Simulation summary

When intermetallic TaAu5 in P4/mmm (-1.5% uniaxial deformation along [100]) is calculated with DFT-PBEsol, the calculated band gap is 0.00 eV.
When Ca3Al3Sn2TaO14 in P321 is calculated with MACE-MPA-0 (machine-learned potential), the bulk modulus is 92 GPa.
We ran DD-RSH-CAM on the magnesium mercury tin oxide MgHgSn2O6 in R3 and found that its calculated smallest direct gap is 3.663 eV.
We ran DFT-PBEsol on monoclinic BiBaO3 in C2/m (+3% (001) biaxial strain) and found that its volume is 16.9 Å³/atom. As measured, unstrained BiBaO3 (C2/m) has a volume of 16.42 Å³/atom (diffraction).
When Sr2IrPt3In4 in P-4m2 is calculated with DFT-PBEsol, the volume is 22.4 Å³/atom.
When the silver cerium nitride Ag2CeN2 in P-3m1 (-1.2% (0001) biaxial strain) is calculated with MACE-MPA-0 (machine-learned potential), the volume is 15.6 Å³/atom.
We ran DFT-HSE06 on the cesium lithium yttrium iodide Cs2LiYI6 in Fm-3m (+2% strain along [110], no Poisson relaxation) and found that its calculated smallest direct gap is 4.068 eV, its energy relative to the unstrained cell is 1.086 meV/atom and its uniaxial stress, positive in tension is 0.419 GPa.
When intermetallic Fe3Ir2Ni5 in P3m1 is calculated with PBEsol+DMFT, the largest lasting moment of a d shell in the paramagnet is 2.118 μB and the largest instantaneous moment of a d shell is 2.528 μB.
We ran HSE06+D3(BJ) on C6H16Al2Cl4N2 in P-1 (P = 1 GPa) and found that its volume is 10.4 Å³/atom.
We ran WC on LaY2B6 in R-3m and found that its density of states within about 0.2 eV of the Fermi level is 0.440 states/eV per atom.
When the chromium silver selenide Cr3AgSe8 in C2/m is calculated with DFT-r2SCAN, the calculated band gap is 0.00 eV.
We ran DFT-r2SCAN on a free-standing 2D crystal of TaSSe (remark: doubtful) and found that its work function is 5.87 eV.